With DFT-PBEsol, we obtain for Ge<sub>2</sub>SSnTe<sub>3</sub> (Cm) an E<sub>form</sub> of -0.1 eV per atom.
With PET-OMat-S+D3(BJ) (machine-learned potential), we obtain for PtS<sub>3</sub>Se<sub>3</sub>Sn<sub>2</sub> (P3m1) a modulus of rigidity (Hill average) of 24.72 GPa, an E<sub>VRH</sub> of 62.67 GPa, a c<sub>11</sub> of 133.8 GPa, a c<sub>12</sub> of 41.91 GPa, a c<sub>13</sub> of 25.22 GPa and a c<sub>33</sub> of 37.48 GPa.
With DFT-HSE06, we obtain for CdSSeZn (P-6m2) a volume of 20 Å3/atom.
With SevenNet-l3i5 (machine-learned potential), we obtain for the scandium tungsten boride ScWB<sub>2</sub> (Amm2) (remark: without LO-TO splitting) a maximum zone-center phonon frequency (no LO-TO splitting) of 767 cm^-1.
Calculations on the calcium rhenium fluoride CaReF<sub>6</sub> (R-3) with DFT-r2SCAN (remark: doubtful) yield an electron band mass of 5.27 m0.
With DFT-r2SCAN, we obtain for the calcium gadolinium oxide Ca<sub>2</sub>GdO<sub>3</sub> (P-3m1) (remark: not the ground state) a volume of 14 Å3/atom.
Calculations on the strontium tin oxide SrSnO<sub>3</sub> (Cmcm) with DFT-HSE06 (remark: without LO-TO splitting) yield a maximum zone-center phonon frequency (no LO-TO splitting) of 689 cm^-1.
Calculations on Al<sub>2</sub>In<sub>3</sub>P<sub>2</sub>Sb<sub>3</sub> (R3m) (under biaxial strain of -1.5% in the (0001) plane) with DFT-PBEsol yield a volume of 28 Å3/atom.
Calculations on intermetallic CaPdAl<sub>6</sub> (P4/mmm) (biaxially strained by -2.4% in the (001) plane, cell otherwise fixed) with DFT-r2SCAN yield a mean nearest-neighbour (NN) spacing of 2.602 Å, a smallest first-neighbour distance of palladium of 2.525 Å and a longest Pd bond length in the first coordination shell of 2.525 Å.
Calculations on Bi<sub>3</sub>O<sub>4</sub>Se<sub>2</sub>Y (Amm2) with revTPSS (remark: doubtful: it includes the strain energy of another functional's geometry) yield an enthalpy of mixing ΔH<sub>mix</sub> from the I4/mmm end members Bi<sub>2</sub>O<sub>2</sub>Se and Y<sub>2</sub>O<sub>2</sub>Se of 4.860 meV/atom.
Calculations on TiRh2Zn (P4/mmm) with DFT-r2SCAN yield a bulk resistivity at room temperature of 18 uOhm cm.
Calculations on the scandium indium aluminum nitride Sc<sub>3</sub>In<sub>2</sub>AlN<sub>6</sub> (P-3m1) with DFT-r2SCAN yield an electron band mass of 0.62 m0.
Calculations on wurtzite BP (P6<sub>3</sub>mc) (under biaxial strain of +0.75% in the (11-20) plane) with PET-OMAD-S (machine-learned potential) yield a volume of 12 Å3/atom. In the lab, unstrained BP (F-43m) shows a volume of 11.68 Å³/atom (diffraction).
Calculations on Pt2SiGe (Pmc21) with DFT-r2SCAN yield an average bond length from Ge to its 8 closest atoms of 2.667 Å.
With MACE-MPA-0 (machine-learned potential), we obtain for ClCsHORb (P1) (under biaxial strain of +0.75% in the (001) plane) a volume of 29 Å3/atom.
With DFT (LDA), we obtain for the magnesium cadmium sulfide MgCdS<sub>2</sub> (R3m) (biaxially strained by +1.5% in the (0001) plane, cell otherwise fixed) a calculated VBM–CBM gap of 1.7 eV.